First-principles data

crystal & symmetry & system & method & remark & result & lab value \\
\hline
MoW2NbSe8 & Pmm2, No. 25 & under uniaxial strain of -3.6% in the [001] direction, other dimensions fixed & PBE+D3(BJ) & doubtful: the average over energy may be far from the value at the Fermi level itself, and can even change the other way & density of states N(E) averaged over approximately EF ± 0.4 eV 0.282 states/eV per atom & - \\
Ga3Ni12Hf & P4/mmm, No. 123 & - & DFT (PBE) & doubtful & density of states N(E) averaged over approximately EF ± 0.4 eV 0.770 states/eV per atom & - \\
KLaCrO4 & Cmmm & Amm2 order with 67% unlike pairs & DFT (PBEsol) & - & density of states N(E) averaged over approximately EF ± 0.4 eV 0.370 states/eV per atom; near-EF spin polarization 97.64 %; maximum spin magnetic moment on a single atom 2.210 μB & - \\
Sn3Si3C2Ge4 & Pmm2, No. 25 & (100) in-plane biaxial strain of -2% & DFT-LDA & - & density of states N(E) averaged over approximately EF ± 0.4 eV 0.118 states/eV per atom & - \\
orthorhombic lanthanum vanadium trioxide & - & (001) in-plane biaxial strain of -1% & DFT (PBEsol) & - & density of states N(E) averaged over approximately EF ± 0.4 eV 0.489 states/eV per atom; near-EF spin polarization 94.94 %; maximum spin magnetic moment on a single atom 1.704 μB & unstrained LaVO3 (Pnma): ordered moment 1.3 μB (for V, roughly, by neutron scattering) \\
Co6ZrGe6 & P6/mmm, No. 191 & (0001) in-plane biaxial strain of +1.5% & DFT (PBEsol) & - & density of states N(E) averaged over approximately EF ± 0.4 eV 0.775 states/eV per atom & - \\
Hf3Ti2NbN6 & Amm2 & +1.5% uniaxial strain along [100] & DFT (PBEsol) & - & density of states N(E) averaged over approximately EF ± 0.4 eV 0.377 states/eV per atom; E_strain 4.179 meV per atom; uniaxial stress (+ tensile, − compressive) 8.526 GPa & - \\
Co8Ge5Si3 & R3 & +6.75% shear strain between [0001] and [1-100] & DFT (PBEsol) & - & density of states N(E) averaged over approximately EF ± 0.4 eV 0.470 states/eV per atom & - \\
MoW2SnS8 & P3m1, No. 156 & under uniaxial strain of -3% in the [11-20] direction & optB88-vdW & - & density of states N(E) averaged over approximately EF ± 0.4 eV 0.082 states/eV per atom & - \\
MoWTe4 & P2_1/m, No. 11 & (001) in-plane biaxial strain of -1.2% & rVV10 & - & density of states N(E) averaged over approximately EF ± 0.4 eV 0.308 states/eV per atom; average in-plane normal stress (+ tensile, − compressive) -1.621 GPa & - \\
CoRu3Si8 & Pmmm & - & DFT (PBE) & - & density of states N(E) averaged over approximately EF ± 0.4 eV 0.408 states/eV per atom & - \\
Ni2Co3Si10 & I4/mmm, No. 139 & (110) in-plane biaxial strain of -1.6% & DFT (PBE) & - & density of states N(E) averaged over approximately EF ± 0.4 eV 0.220 states/eV per atom; E_strain 4.347 meV per atom; average in-plane normal stress (+ tensile, − compressive) -3.362 GPa & - \\
GeS2 (germanium(IV) sulfide) & Pa-3, No. 205 & - & vdW-DF-cx & - & density of states N(E) averaged over approximately EF ± 0.4 eV 0.488 states/eV per atom; G_Hill 16.26 GPa; Young's modulus (Voigt–Reuss–Hill average) 45.59 GPa; relative total energy (I-42d phase taken as zero) 249.8 meV per atom; VRH Poisson's ratio 0.402 & GeS2 (amorphous): shear modulus 8.9 GPa, Young's modulus 20 GPa \\
WMo5C6 & Amm2 & -1.5% uniaxial strain along [001] & DFT (PBEsol) & - & density of states N(E) averaged over approximately EF ± 0.4 eV 0.209 states/eV per atom; E_strain 4.198 meV per atom; uniaxial stress (+ tensile, − compressive) -8.852 GPa & - \\
Sr3Tc2O8 & R-3m & on the lattice of Sr3Mn2O8 & LAK & - & density of states N(E) averaged over approximately EF ± 0.4 eV 0.730 states/eV per atom & - \\
SnTaW2S8 & P-6m2, No. 187 & - & DFT-LDA & - & density of states N(E) averaged over approximately EF ± 0.4 eV 0.250 states/eV per atom & - \\